Simulation summary

Formula  Symmetry  experimental value  Functional  Remark  Energy of formation [eV per atom]
tetragonal TiCu<sub>2</sub>Ga  P4/mmm  -  PET-MAD-S 1.6 (machine-learned potential)  -  -0.17
orthorhombic Ti<sub>3</sub>Ru  Cmcm  -  r2SCAN+rVV10  -  -0.39
cubic Na<sub>2</sub>SnH<sub>6</sub>  Fm-3m  -  PBEsol  -  0.12
hexagonal AlNiP  P6<sub>3</sub>/mmc  -  SevenNet-l3i5 (machine-learned potential)  -  -0.40
orthorhombic La<sub>4</sub>AsTe<sub>3</sub>  Cmmm  -  PBEsol  -  -1.62
orthorhombic HfRuN<sub>2</sub>  Pmma  -  PBEsol  doubtful: two programs disagree under PBEsol  -0.68
hexagonal LaCuSb  P6<sub>3</sub>/mmc  -  r2SCAN  -  -0.90
wurtzite ZnTe  P6<sub>3</sub>mc  ZnTe (F-43m): formation enthalpy = -119 kJ/mol (at 298 K)  PET-OMAD-S (machine-learned potential)  -  -0.40
rhombohedral ordered Zn<sub>0.5</sub>Mg<sub>0.5</sub>Se<sub>0.25</sub>Te<sub>0.75</sub>  R3m  -  PET-OMat-S (machine-learned potential)  -  -0.75
LaRhPt  Imma  -  r2SCAN+SOC  -  -0.97
orthorhombic Ti<sub>3</sub>V  Cmcm  -  WC  doubtful: it includes the strain energy of another functional's geometry  0.06
cubic TaIrGe  F-43m  -  r2SCAN  -  -0.72
VPtAl2  P4/mmm  -  HSE06  -  -0.73
β-cristobalite AlPO4  F-43m  AlPO4 (hexagonal, P3121): formation enthalpy = -1734 kJ/mol (298.15 K)  r2SCAN-L  -  -2.69
Sr4SnTe5  I4/mmm  -  HSE06  -  -1.60
WTiN  P2/m  -  rVV10  doubtful: it includes the strain energy of another functional's geometry  -0.67